Simulation summary

| Crystal | Space group | System | Theory | Remark | Result | experiment |
|---|---|---|---|---|---|---|
| ordered TiP0.5Sb0.5 | P6_3/mmc | ε_[11-20] = +2%, uniaxial | HSE06 hybrid DFT | - | computed energy gap 0.00 eV | - |
| CaCePd2As2 | P-3m1 | - | DFT (PBEsol) | - | length of lattice vector a 4.299 Å; c-axis length 7.603 Å; density ρ 7.409 g/cm³; average nearest-neighbour interatomic distance 2.683 Å | - |
| NbI5 | P-1 | at 8 GPa | r2SCAN+D3(BJ) | - | length of lattice vector a 6.471 Å; lattice parameter b 7.043 Å; c-axis length 9.566 Å; density ρ 6.679 g/cm³; average nearest-neighbour interatomic distance 2.663 Å; minimum first-shell distance around Nb 2.605 Å | NbI5 (P-1): a = 7.591, b = 10.322, c = 6.977 Å (X-ray diffraction, on the paper's own axes); NbI5 (monoclinic, P21/c) at ambient pressure: density 5.11 g/cm³ |
| CrCo3 | Pmmn | fixed CrRu3 cell | DFT (PBEsol) | doubtful | net magnetization 0.36 μB/atom | - |